Computed values

With r2SCAN, we obtain for BiMg₂O₆P in Cmcm, no. 63 a bulk over shear modulus of 1.96, a longitudinal sound speed of 5.61 km/s, a transverse sound speed of 3.09 km/s, a mean sound speed of 3.44 km/s, a Debye temperature of 444 K and a minimum lattice thermal conductivity of 1.2 W/(m K).

Calculations on C₁₂H₁₃O₉Rb in P1̄, no. 2 with r²SCAN+rVV10 yield a bulk over shear modulus of 1.80, a longitudinal sound speed of 4.56 km/s, a transverse sound speed of 2.58 km/s, a mean sound speed of 2.87 km/s, a Debye temperature of 409 K and a minimum lattice thermal conductivity of 1.2 W/(m K).

With r2SCAN, we obtain for Ca2YNbO6 in Pc a bulk over shear modulus of 1.97, a longitudinal sound speed of 6.84 km/s, a transverse sound speed of 3.77 km/s, a mean sound speed of 4.20 km/s, a Debye temperature of 531 K and a minimum lattice thermal conductivity of 1.4 W/(m K).

With r2SCAN, we obtain for MgN₂Sn in Pna2₁, no. 33 a bulk over shear modulus of 2.00, a longitudinal sound speed of 6.59 km/s, a transverse sound speed of 3.61 km/s, a mean sound speed of 4.03 km/s, a Debye temperature of 498 K and a minimum lattice thermal conductivity of 1.3 W/(m K).

With r2SCAN, we obtain for O₄PtTi in I4₁md, no. 109 a bulk over shear modulus of 2.81, a longitudinal sound speed of 6.77 km/s, a transverse sound speed of 3.33 km/s, a mean sound speed of 3.74 km/s, a Debye temperature of 505 K and a minimum lattice thermal conductivity of 1.5 W/(m K).

Calculations on CsO₈P₂U in C2/m, no. 12 with r²SCAN+U yield a bulk over shear modulus of 1.53, a longitudinal sound speed of 3.23 km/s, a transverse sound speed of 1.91 km/s, a mean sound speed of 2.11 km/s, a Debye temperature of 238 K and a minimum lattice thermal conductivity of 0.56 W/(m K).

Calculations on LaPd4Al in Cmmm with r2SCAN (remark: metallic, and in good metals electrons carry most of the heat) yield a bulk over shear modulus of 2.95, a longitudinal sound speed of 4.61 km/s, a transverse sound speed of 2.23 km/s, a mean sound speed of 2.50 km/s, a Debye temperature of 283 K and a minimum lattice thermal conductivity of 0.73 W/(m K).

With r2SCAN, we obtain for CLa₄Sn₂ in I4/mmm, no. 139 (remark: metallic, and in good metals electrons carry most of the heat) a bulk over shear modulus of 1.78, a longitudinal sound speed of 4.01 km/s, a transverse sound speed of 2.27 km/s, a mean sound speed of 2.53 km/s, a Debye temperature of 238 K and a minimum lattice thermal conductivity of 0.47 W/(m K).

Calculations on AgCa₂Zn in Amm2, no. 38 with r2SCAN (remark: metallic, and in good metals electrons carry most of the heat) yield a bulk over shear modulus of 2.39, a longitudinal sound speed of 3.79 km/s, a transverse sound speed of 1.96 km/s, a mean sound speed of 2.20 km/s, a Debye temperature of 219 K and a minimum lattice thermal conductivity of 0.48 W/(m K).

Calculations on Ca₂O₇Ta₂ in Fd3̄m, no. 227 with r2SCAN yield a bulk over shear modulus of 1.51, a longitudinal sound speed of 6.89 km/s, a transverse sound speed of 4.08 km/s, a mean sound speed of 4.52 km/s, a Debye temperature of 574 K and a minimum lattice thermal conductivity of 1.5 W/(m K).

With r2SCAN, we obtain for LaNiZn in C2/m, no. 12 (remark: metallic, and in good metals electrons carry most of the heat) a bulk over shear modulus of 3.66, a longitudinal sound speed of 3.61 km/s, a transverse sound speed of 1.62 km/s, a mean sound speed of 1.82 km/s, a Debye temperature of 200 K and a minimum lattice thermal conductivity of 0.52 W/(m K).

Calculations on Li2In2GeS6 in Cc with r2SCAN yield a bulk over shear modulus of 1.61, a longitudinal sound speed of 4.01 km/s, a transverse sound speed of 2.34 km/s, a mean sound speed of 2.59 km/s, a Debye temperature of 271 K and a minimum lattice thermal conductivity of 0.60 W/(m K).

Calculations on La₄Mg in I4/m, no. 87 with r2SCAN (remark: metallic, and in good metals electrons carry most of the heat) yield a bulk over shear modulus of 1.84, a longitudinal sound speed of 2.95 km/s, a transverse sound speed of 1.66 km/s, a mean sound speed of 1.84 km/s, a Debye temperature of 169 K and a minimum lattice thermal conductivity of 0.33 W/(m K).

With r²SCAN+rVV10, we obtain for C₆H₆N₄S₂ in P2₁/c, no. 14 a bulk over shear modulus of 2.13, a longitudinal sound speed of 4.21 km/s, a transverse sound speed of 2.26 km/s, a mean sound speed of 2.52 km/s, a Debye temperature of 345 K and a minimum lattice thermal conductivity of 1.0 W/(m K).

With r²SCAN+rVV10, we obtain for Sr3GaP3 in Cmce a bulk over shear modulus of 1.79, a longitudinal sound speed of 4.93 km/s, a transverse sound speed of 2.79 km/s, a mean sound speed of 3.11 km/s, a Debye temperature of 310 K and a minimum lattice thermal conductivity of 0.66 W/(m K).

Calculations on Ca2SnBiN in P4/mmm with r2SCAN (remark: metallic, and in good metals electrons carry most of the heat) yield a bulk over shear modulus of 1.83, a longitudinal sound speed of 4.19 km/s, a transverse sound speed of 2.36 km/s, a mean sound speed of 2.62 km/s, a Debye temperature of 274 K and a minimum lattice thermal conductivity of 0.61 W/(m K).

Calculations on LiTaO2 in P63/mmc with r2SCAN yield a bulk over shear modulus of 1.48, a longitudinal sound speed of 5.89 km/s, a transverse sound speed of 3.51 km/s, a mean sound speed of 3.88 km/s, a Debye temperature of 546 K and a minimum lattice thermal conductivity of 1.6 W/(m K).

With r²SCAN+rVV10, we obtain for Cl₄OW in I4, no. 79 a bulk over shear modulus of 1.45, a longitudinal sound speed of 2.74 km/s, a transverse sound speed of 1.64 km/s, a mean sound speed of 1.82 km/s, a Debye temperature of 190 K and a minimum lattice thermal conductivity of 0.41 W/(m K).

With r2SCAN, we obtain for Co₄CuGaSe₈ in F4̄3m, no. 216 a bulk over shear modulus of 1.91, a longitudinal sound speed of 5.03 km/s, a transverse sound speed of 2.79 km/s, a mean sound speed of 3.11 km/s, a Debye temperature of 352 K and a minimum lattice thermal conductivity of 0.85 W/(m K).

Calculations on CaMg₂Sb₂ in P3̄m1, no. 164 with r²SCAN+rVV10 yield a bulk over shear modulus of 1.48, a longitudinal sound speed of 4.65 km/s, a transverse sound speed of 2.78 km/s, a mean sound speed of 3.07 km/s, a Debye temperature of 301 K and a minimum lattice thermal conductivity of 0.61 W/(m K). In the lab, CaMg2Sb2 (P-3m1) shows a longitudinal speed of sound of 4.33 km/s (polycrystal) and a transverse speed of sound of 2.716 km/s (polycrystal).

With r²SCAN+U, we obtain for F₆FeMg₂ in P4₂/mnm, no. 136 a bulk over shear modulus of 2.35, a longitudinal sound speed of 6.86 km/s, a transverse sound speed of 3.58 km/s, a mean sound speed of 4.00 km/s, a Debye temperature of 531 K and a minimum lattice thermal conductivity of 1.5 W/(m K).

Calculations on Pr₂Re₃Si₅ in P4/mnc, no. 128 with r2SCAN (remark: metallic, and in good metals electrons carry most of the heat) yield a bulk over shear modulus of 1.85, a longitudinal sound speed of 5.47 km/s, a transverse sound speed of 3.07 km/s, a mean sound speed of 3.41 km/s, a Debye temperature of 391 K and a minimum lattice thermal conductivity of 0.96 W/(m K).

With r2SCAN, we obtain for AsCuMn in Pnma, no. 62 a bulk over shear modulus of 2.58, a longitudinal sound speed of 4.50 km/s, a transverse sound speed of 2.27 km/s, a mean sound speed of 2.55 km/s, a Debye temperature of 306 K and a minimum lattice thermal conductivity of 0.82 W/(m K). Experimentally, AsCuMn (Pnma) has a Debye temperature of 274 K (orthorhombic TiNiSi-type, single crystal, calorimetric, low-temperature heat capacity fit).

With r2SCAN, we obtain for GeInPd₂ in P2₁/m, no. 11 (remark: metallic, and in good metals electrons carry most of the heat) a bulk over shear modulus of 3.94, a longitudinal sound speed of 4.13 km/s, a transverse sound speed of 1.80 km/s, a mean sound speed of 2.03 km/s, a Debye temperature of 230 K and a minimum lattice thermal conductivity of 0.62 W/(m K).